Calculated properties

Pt2SiGe [Pmc21] by DFT-PBEsol (remark: doubtful: it includes the strain energy of another functional's geometry) => formation energy -0.59 eV/atom
Al5Sb2As3 [Cm] by PET-MAD-S 1.6 (machine-learned potential) => formation energy -0.45 eV/atom
BaSbBr [Fdd2] by DFT (LDA) (remark: doubtful: it includes the strain energy of another functional's geometry) => formation energy -1.12 eV/atom
SnGeSi4O12 [C2] by SevenNet-0 (machine-learned potential) => formation energy -2.38 eV/atom
VCoSi [Pnma] by BLYP (remark: doubtful: it includes the strain energy of another functional's geometry) => formation energy -0.38 eV/atom
Cd2Zn3S4Se [R3m] by DFT-PBE => formation energy -0.69 eV/atom
TlGa3Ge4Te4 [Cm], sheet, layer number N = 1 by PBEsol+D3 (remark: doubtful: it includes the strain energy of another functional's geometry) => formation energy -0.09 eV/atom
α-moly disilicide [I4/mmm] by PET-OMat-S (machine-learned potential) => formation energy -0.49 eV/atom [experiment: formation enthalpy = -31 kcal/mol (298 K)]
PdNiSi2 [P21/m] by PET-OMat-S (machine-learned potential) => formation energy -0.48 eV/atom
PbSnSSe [R3m] by DFT (r2SCAN) (remark: doubtful: it includes the strain energy of another functional's geometry) => formation energy -0.54 eV/atom
Sc2BiSbSe4Te2 [Cm] by PBE+D3(BJ) => formation energy -0.94 eV/atom
alpha-trititanium pentaoxide by DFT (LDA) => formation energy -3.34 eV/atom [experiment: Ti3O5 (C2/m): formation enthalpy = -2450 kJ/mol (298 K)]
Hf3Ti2CN4 [R3m] by DFT-PBE => formation energy -1.59 eV/atom
TaMoAs2I2 [Cm] by rev-vdW-DF2 (remark: doubtful: it includes the strain energy of another functional's geometry) => formation energy -0.19 eV/atom
geversite (platinum diantimonide) by DFT (LDA) (remark: doubtful: it includes the strain energy of another functional's geometry) => formation energy -0.49 eV/atom [experiment: formation enthalpy = -161 kJ/mol (at 298 K, by direct synthesis calorimetry)]
baddeleyite (zirconium oxide) by vdW-DF-cx (remark: doubtful: it includes the strain energy of another functional's geometry) => formation energy -3.70 eV/atom [experiment: formation enthalpy = -1097.5 kJ/mol (baddeleyite, 298 K)]
Cd5Se4Te [I-4m2] by MACE-MPA-0 (machine-learned potential) => formation energy -0.60 eV/atom
antifluorite K2PtCl6 [Fm-3m] by DFT-PBEsol (remark: doubtful: it includes the strain energy of another functional's geometry) => formation energy -1.27 eV/atom [experiment: formation enthalpy = -299.5 kcal/mol (298 K)]
Sr3HfNb2O9 [Cmmm] by DFT-PBE (remark: doubtful: it includes the strain energy of another functional's geometry) => formation energy -3.00 eV/atom
SiV2MoO10 [P-4] by PBE+D3(BJ) => formation energy -2.22 eV/atom
MoReS2Se2 [Cm] by optB88-vdW (remark: doubtful: it includes the strain energy of another functional's geometry) => formation energy -0.56 eV/atom
CrMoN2 [P3m1] by SevenNet-0 (machine-learned potential) => formation energy -0.42 eV/atom
1T-hafnium(IV) selenide by DFT (r2SCAN) (remark: doubtful: it includes the strain energy of another functional's geometry) => formation energy -1.55 eV/atom
BaPbSSe [R3m] by WC (remark: doubtful: it includes the strain energy of another functional's geometry) => formation energy -1.43 eV/atom